MgBiO₃ [No. 146] / r²SCAN / formation energy -1.8 eV atom⁻¹
RuTe2 [C2/m], no spin / r²SCAN / formation energy -0.3 eV atom⁻¹; vs measured: RuTe2 (Pa-3): formation enthalpy -121.1 kJ/mol, or -0.4184 eV/atom (powder, 298.15 K, Knudsen effusion mass spectrometry at 860-1030 K)
xanthoconite (Ag₃AsS₃) / HSE / formation energy -0.2 eV atom⁻¹; vs measured: Ag3AsS3 (R3c): formation enthalpy -111 kJ/mol (by high-temperature calorimetry)
Zr₄BN [No. 74] / r²SCAN / formation energy -0.9 eV atom⁻¹